Ag1 Sc1 Se2 [No. 164] ((0001) biaxial strain, ε = -0.75%) was studied in PBEsol, where its hole eff. mass (directional harmonic avg.) equals 0.232 mₑ, its energy relative to the unstrained structure equals 0.918 meV/atom and its average of the two in-plane principal stresses (tension taken as positive) equals -0.901 GPa.
C2 Ge1 Si1 [No. 187] (ε_[1-100] = -1%, uniaxial) was studied in r²SCAN+D3(BJ), where its hole eff. mass (directional harmonic avg.) equals 0.541 mₑ, its energy relative to the unstrained structure equals 2.320 meV/atom and its uniaxial stress σ (positive in tension) equals -4.533 GPa.
Within RPBE+SOC, Hg1 Mg1 S2 [No. 115] (ε_[001] = -1%, uniaxial) is found to have a hole eff. mass (directional harmonic avg.) of 0.408 mₑ.
cubic Li3Bi [Fm-3m] was studied in PBE+D3, where its hole eff. mass (directional harmonic avg.) equals 0.207 mₑ.
C2 Hf1 Si1 [No. 156] (ε_[1-100] = -0.8%, uniaxial) was studied in PBE, where its hole eff. mass (directional harmonic avg.) equals 0.783 mₑ, its energy relative to the unstrained structure equals 0.559 meV/atom and its uniaxial stress σ (positive in tension) equals -1.666 GPa.
CdCl2-type cadmium bromide [No. 166] (ε_[11-20] = +1.5%, uniaxial) was studied in r²SCAN+D3(BJ) (remark: doubtful), where its hole eff. mass (directional harmonic avg.) equals 1.253 mₑ.
Within TASK, Ga2 N3 Sc1 [No. 119] is found to have a hole eff. mass (directional harmonic avg.) of 0.752 mₑ.
Within LDA, NaInO2 (sodium indate) [No. 166] (remark: doubtful) is found to have a hole eff. mass (directional harmonic avg.) of 1.420 mₑ.
ZrNiGe half-Heusler was studied in PBE, where its hole eff. mass (directional harmonic avg.) equals 0.591 mₑ.
Al1 B1 N2 [No. 8] was studied in PBE, where its hole eff. mass (directional harmonic avg.) equals 0.825 mₑ and its mixing energy relative to AlN and BN in the P63mc structure equals 333.0 meV/atom.
w-boron nitride (pressure: 10 GPa) was studied in PBEsol, where its hole eff. mass (directional harmonic avg.) equals 0.693 mₑ, its polycrystalline shear modulus in the Voigt-Reuss-Hill approximation equals 405.4 GPa, its isotropic Young's modulus in the Voigt–Reuss–Hill (VRH) scheme equals 921.1 GPa, its elastic stiffness c11 equals 1011 GPa and its elastic stiffness c12 equals 166.8 GPa. In experiments on BN (hexagonal, P63/mmc) at ambient pressure, the Young's modulus is 84 GPa (ceramic, hot-pressed, parallel direction). In experiments on BN (zincblende, F-43m) at ambient pressure, the shear modulus is 399 GPa (single crystal, Brillouin scattering).
Within PBEsol, zincblende indium phosphide ((001) biaxial strain, ε = -1.5%) is found to have a hole eff. mass (directional harmonic avg.) of 0.115 mₑ, an energy relative to the unstrained structure of 3.289 meV/atom and an average of the two in-plane principal stresses (tension taken as positive) of -1.392 GPa. In the lab, unstrained InP (F-43m) shows a hole mass of 0.64 m_e.
Li3Sb (lithium antimonide) [No. 225] (ε_[110] = -1.6%, uniaxial) was studied in PBEsol+D3, where its hole eff. mass (directional harmonic avg.) equals 0.271 mₑ, its energy relative to the unstrained structure equals 1.027 meV/atom and its uniaxial stress σ (positive in tension) equals -1.293 GPa.
Within rSCAN, cubic rubidium sulfide (ε_[001] = +2.25%, uniaxial) (remark: doubtful) is found to have a hole eff. mass (directional harmonic avg.) of 2.721 mₑ.
zincblende cadmium sulfide [No. 216] (pressure: 6 GPa) was studied in SCAN, where its hole eff. mass (directional harmonic avg.) equals 0.339 mₑ. Experiment gives CdS (wurtzite, P63mc) at ambient pressure a hole mass of 0.8 m_e.
2H-germanium carbide (pressure: 4.5 GPa) was studied in PBEsol, where its hole eff. mass (directional harmonic avg.) equals 0.471 mₑ.
Ca2 S1 Te1 [No. 123] was studied in revPBE, where its hole eff. mass (directional harmonic avg.) equals 0.352 mₑ.
Within vdW-DF-cx, calcite-type gallium borate (remark: doubtful) is found to have a hole eff. mass (directional harmonic avg.) of 1.408 mₑ.
Within LDA (VWN), antifluorite Li2Te [Fm-3m] (+2.4% uniaxial strain along [111], other dimensions held) is found to have a hole eff. mass (directional harmonic avg.) of 0.459 mₑ.
Mg2SiO4 (magnesium orthosilicate) [No. 227] (ε_[001] = +2.4%, uniaxial) was studied in LAK (remark: doubtful), where its hole eff. mass (directional harmonic avg.) equals 5.179 mₑ.
Within PBEsol, 2H-silver gallium oxide (remark: doubtful) is found to have a hole eff. mass (directional harmonic avg.) of 1.390 mₑ.
1T-tin disulfide (-3% biaxial strain in (0001), no Poisson relaxation) was studied in r²SCAN+D3(BJ), where its hole eff. mass (directional harmonic avg.) equals 0.528 mₑ, its energy relative to the unstrained structure equals 24.30 meV/atom and its average of the two in-plane principal stresses (tension taken as positive) equals -6.021 GPa.
rocksalt rubidium fluoride [No. 225] (pressure: 2 GPa) was studied in PBEsol (remark: doubtful), where its hole eff. mass (directional harmonic avg.) equals 2.345 mₑ.
ZnO [F-43m] was studied in revPBE+D3(BJ), where its hole eff. mass (directional harmonic avg.) equals 0.411 mₑ. Measurements on ZnO (wurtzite, P63mc) find a hole mass of 0.59 m_e (single value).